DFT results

compound; symmetry; system; method; average volume per atom [Å^3/atom]; lab value
hexagonal Cu2RuCa3; P6_3/mcm; -; r2SCAN; 24.3; -
orthorhombic Ti3Fe8O16; Cmc2_1; -; r2SCAN+U; 11.1; -
hexagonal NO5P; P6_3/m; -; r2SCAN+rVV10; 13.3; -
CuHfTaTe5; P21/m; -; r2SCAN+rVV10; 28.0; -
orthorhombic FeSc3C4; Immm; spin-unpolarized; r2SCAN; 11.0; FeSc3C4 (Immm): volume 11.16 Å³/atom (293 K, diffraction)
tetragonal RuNi2Mg5O8; I4/mmm; -; r2SCAN; 9.3; -
TlCuFe2Se2S2; C2/m; -; r2SCAN; 22.5; -
triclinic Ti2Cu2O5; P-1; -; r2SCAN; 11.5; -
Cd3GaCr8AsS15; Pm; -; r2SCAN; 19.2; -
monoclinic RuMn3TiP4; P2_1/m; -; r2SCAN+rVV10; 13.9; -
orthorhombic Mo2Sr2O5; Cmcm; -; r2SCAN; 13.5; -
monoclinic AlMn3As3; Cm; -; r2SCAN+rVV10; 18.6; -
triclinic Ir5O8; P-1; spin-unpolarized; r2SCAN; 11.0; -
monoclinic MoSnSe5; C2; -; r2SCAN+rVV10; 25.7; -
orthorhombic In2W3Ti5; Pmmm; -; r2SCAN; 17.1; -
orthorhombic Ga2Sr2Te5; Pbca; -; r2SCAN; 35.7; -
orthorhombic Mn3ClF5; Cmmm; -; r2SCAN+U; 14.4; -
monoclinic FeCaAs2; P2_1/m; -; PBEsol; 18.5; -
trigonal VScYN3; P3m1; -; r2SCAN; 11.5; -
monoclinic InWCa3As5; Cm; -; r2SCAN; 24.9; -
monoclinic Al3CuO5; C2/m; -; r2SCAN; 9.4; -
orthorhombic CrMgF7; Imma; -; r2SCAN+U; 13.7; -
monoclinic ordered ScSn0.5Ge0.5; C2/m; -; r2SCAN; 21.4; -
cubic PtCs2H6; Fm-3m; -; r2SCAN; 20.1; -
Ti6IrCu; P21/m; -; r2SCAN; 15.7; -
orthorhombic In; Cmce; spin-unpolarized; r2SCAN; 28.9; In (I4/mmm): volume 25.49 Å³/atom (diffraction)
orthorhombic Cr2O3H3Cl3; Fdd2; -; r2SCAN+U; 14.0; -
orthorhombic Cu2WBa; Pmma; -; r2SCAN; 22.9; -
Co2Si3; P-3m1; -; r2SCAN; 11.6; -
orthorhombic Ir2SrO5; Pbcm; -; r2SCAN+rVV10; 11.7; -
orthorhombic HfNa2S3; Cmcm; -; HSE06; 24.3; -
RbSiNH4F14; I-4; -; r2SCAN; 12.4; -